{"compound": "B7Na3O12", "space_group": "I-43d", "method": "r2SCAN+U ΔSCF", "Eu(II) luminescence Stokes shift [eV]": 0.25}
{"compound": "vacancy-ordered double perovskite K2TiCl6", "space_group": "Fm-3m", "system": "(111) surface", "method": "r2SCAN+rVV10", "valence band maximum below the vacuum level [eV]": 7.03}
{"compound": "inverse perovskite Ba3GeO", "space_group": "Pnma", "method": "r2SCAN+rVV10", "cell volume per atom [Å³/atom]": 30.5}
{"compound": "4H-SiC with aluminum doping of 10^20.15 cm⁻³ for a growth temperature of 2100 °C and an anion share of 1", "method": "VASP (PBEsol)", "log10 of the hole concentration in cm⁻³": 19.66, "common logarithm of the compensating charge per cubic centimetre": 16.02, "dopant supersaturation [eV]": -0.472}
{"compound": "MnO7V2", "space_group": "C2/m", "method": "r2SCAN+U", "magnetization M [Bohr magnetons per atom]": 0.00}
{"compound": "Ge in Al32Ga16N48 at −1% strain", "method": "VASP (PBEsol, Makov-Payne)", "depth of the thermodynamic transition level ε(+/−) [eV]": -0.189, "U parameter of the defect centre [eV]": 0.472, "photoionization energy [eV]": 1.50}
{"compound": "WSe2 with 10^20.7 niobium dopant atoms per cubic centimetre, synthesized at 1100 °C with the anion share set to 0.55", "method": "VASP (PBEsol with hybrid band edges)", "log10 of the hole concentration in cm⁻³": 20.70, "acceptor ionization energy [eV]": 0.139, "log₁₀ solid solubility (cm⁻³)": 20.86, "dopant supersaturation [eV]": -0.107}
{"compound": "solid solution of 10% GaAs in GaP, doped to 10^19.9 cm⁻³ with Be and to 10^19.5 cm⁻³ with Te (growth at 1000 °C, anion share 0.45)", "method": "VASP (PBEsol with hybrid band edges)", "log10 of the hole concentration in cm⁻³": 19.38, "log₁₀ solid solubility (cm⁻³)": 20.26, "dopant supersaturation [eV]": -0.0840}
{"compound": "ThSi2-type Si2Yb", "method": "r2SCAN+rVV10", "cell volume per atom [Å³/atom]": 18.5}
{"compound": "HfTa (210) surface", "space_group": "Pm-3m", "method": "DFT (PBE)", "γ_surf [J m⁻²]": 1.87}
{"compound": "NbSBr", "space_group": "I-4m2", "system": "(001) surface", "method": "the study of adsorption in HSE06 (starting from r2SCAN's structures)", "energy of adsorption of CO from the Heyd–Scuseria–Ernzerhof (HSE06) functional [eV]": -0.83}
{"compound": "As3V2Zr3 (001) surface", "space_group": "P4/nmm", "method": "r2SCAN+rVV10", "γ_surf [J m⁻²]": 0.76}
{"compound": "InLaNi", "space_group": "C2/m", "method": "r2SCAN meta-GGA", "mass density [g cm⁻³]": 7.57, "energy above the convex hull of competing phases [meV per atom]": -36, "cohesive energy (E_coh) [eV per atom]": 4.20, "density of states at the Fermi level [per eV per atom]": 0.53}
{"compound": "alpha-FeNaO2", "space_group": "R-3m", "method": "r2SCAN+U", "cell volume per atom [Å³/atom]": 10.6, "experiment": "FeNaO2 (Pna21): volume = 13.60 Å³/atom (diffraction)"}
{"compound": "rocksalt AgCl", "space_group": "Fm-3m", "method": "HSE06 hybrid DFT", "calculated smallest valence-to-conduction band separation at the same k-point [eV]": 4.53, "calculated electronic band gap Eg with SOC included [eV]": 2.38, "experiment": "smallest direct gap = 5.15 eV (single crystal, direct transition at zone centre), band gap = 3.2 eV (rock-salt, 300 K, indirect)"}
{"compound": "Ge2N3Ti4", "space_group": "P-3m1", "method": "r2SCAN meta-GGA", "magnetization M [Bohr magnetons per atom]": 0.00}
{"compound": "GaAs:Zn (43% AlAs, [Zn] = 10^18.4 cm⁻³, growth temperature 900 °C, anion share 0.55)", "method": "HSE (33% exact exchange) with PBEsol spin-orbit shift", "acceptor ionization energy [eV]": 0.0586}
{"compound": "GaAs, doped with 10^16 cm⁻³ Cd, grown at 850 °C with anion share 0.45", "method": "HSE (33% exact exchange) defect energies in mass action", "remark": "an upper limit", "common logarithm of the compensating charge per cubic centimetre": 12}
{"compound": "GeO2 grown in a hydrogen ambient (10^0 bar, 1300 °C, anion share 0.9) with Ga at a doping level of 10^18 cm⁻³", "method": "VASP (PBEsol with hybrid band edges)", "remark": "hydrogen from H2 or its compound with the anion, whichever gives it the lower chemical potential", "acceptor ionization energy [eV]": 0.178}
{"compound": "HfTeS", "space_group": "Pnma", "method": "r2SCAN meta-GGA", "magnetization M [Bohr magnetons per atom]": 0.00}
{"compound": "Al2Ba3Si2", "space_group": "Immm", "method": "DFT (PBE)", "mass density [g cm⁻³]": 3.93, "energy above the convex hull of competing phases [meV per atom]": -14, "cohesive energy (E_coh) [eV per atom]": 3.47, "density of states at the Fermi level [per eV per atom]": 0.49}
{"compound": "CsRbPtGe", "space_group": "P21/m", "system": "(110) surface", "method": "r2SCAN+rVV10", "work function [eV]": 1.64}
{"compound": "ZnHfF6", "space_group": "R-3", "method": "HSE06 hybrid DFT", "calculated VBM–CBM gap [eV]": 8.73}
{"compound": "GaN: the GaN(10−10) surface with 1 Mg and 1 O added, structure 6d2a5d", "method": "Our DFT code (PBEsol)", "total energy change from the initial state [eV]": -1.09}
{"compound": "vacancy on a four-coordinated site in the polar phase of HfO2 for Δμ(O) = −1.5 eV", "method": "HSE06 hybrid DFT", "E_rel (first electron) [eV]": 1.36, "U parameter of the defect centre [eV]": 0.224, "binding energy [eV]": 0.000}
{"compound": "Ga2Th", "space_group": "P6/mmm", "method": "DFT (PBE)", "ΔEf [eV per atom]": -0.63, "experiment": "Ga2Th (I41/amd): formation enthalpy = -165.3 kJ/mol (298.15 K, high-temperature gallium solution calorimetry)"}
{"compound": "Si: silicon with 1 B and 1 Sb added, and 4 Si removed, structure 597d2f", "method": "Our DFT code (PBEsol)", "total energy change from the initial state [eV]": -1.42}
{"compound": "BP (2H polytype, 10 µm layer, dopant conc. 6E+15 cm⁻³)", "method": "VASP (PBE)", "remark": "an upper limit", "tunneling current density at breakdown (log10) [A/cm²]": -20}
{"compound": "rhombohedral KNbO3", "space_group": "R3m", "method": "r2SCAN meta-GGA", "ΔEf [eV per atom]": -2.78, "experiment": "KNbO3 (orthorhombic perovskite, Amm2): formation enthalpy = -1336 kJ/mol (powder, 298 K, oxide melt solution calorimetry with thermochemical cycle)"}
{"compound": "CsCl-type MgSc", "method": "r2SCAN meta-GGA", "cell volume per atom [Å³/atom]": 23.3}
{"compound": "Be2Cu2Rh", "space_group": "Cmmm", "method": "r2SCAN meta-GGA", "cell volume per atom [Å³/atom]": 10.4}
{"compound": "PbPd", "space_group": "P63/mmc", "method": "r2SCAN+rVV10", "mass density [g cm⁻³]": 12.04, "cohesive energy (E_coh) [eV per atom]": 4.05, "density of states at the Fermi level [per eV per atom]": 0.511}